Simulation summary

| compound | symmetry | case | method | remark | result | experiment |
|---|---|---|---|---|---|---|
| monoclinic PbHg3TeSe3 | Cm | - | TASK | doubtful | m_e* 0.30 mₑ | - |
| rhombohedral Sc2SbAsO6 | R3m | +0.8% equibiaxial strain in (10-10) | HSE06 | without LO-TO splitting | highest optical phonon frequency at Γ 767 1/cm | - |
| L12 TaCo3 | - | +0.8% equibiaxial strain in (111) | HSE06 | - | computed band gap 0.00 eV | - |
| rhombohedral NiSnF6 | R-3 | - | vdW-DF-C09 | doubtful: it relaxed to a cell whose proportions differ from the given one's by over 8%; without LO-TO splitting | highest optical phonon frequency at Γ 535 1/cm | - |
| orthorhombic CuAg | Pmmn | using the AuAg cell parameters | AM05 | - | density of states within about 0.2 eV of the Fermi energy 0.300 states/eV per atom; ⟨v_F⟩ 10.24 10⁵ m/s | - |
| orthorhombic CS2 | Cmce | P = 6 GPa | HSE06+D3 | - | minimum optical phonon frequency ω_min at the Γ point (imaginary modes negative) 72.55 1/cm | - |
| hexagonal HfZrCSb | P-6m2 | - | r2SCAN+D3(BJ)-ATM+SOC | - | ΔE_f -0.92 eV/atom | - |
| monoclinic Sn2Pt2S6TeSe | Cm | - | HSE06+D3(BJ) | - | computed band gap 1.05 eV | - |
| γ′-GaSe | R-3m | - | rev-vdW-DF2 | - | computed band gap 0.52 eV | GaSe (phase not stated): band gap 2.02 eV (298 K) |
| 1T-PdSe2 | P-3m1 | - | LDA | without LO-TO splitting | highest optical phonon frequency at Γ 232 1/cm | PdSe2 (orthorhombic puckered pentagonal layered, Pbca): highest zone-centre phonon 271.5 cm⁻¹ (300 K, Raman) |
| HfZrIn | I4mm | - | PBEsol | - | Debye temperature from elastic constants 250.4 K | - |
| zinc blende BeSe | F-43m | P = 10 GPa | PBEsol | - | static ε_r 7.4 | - |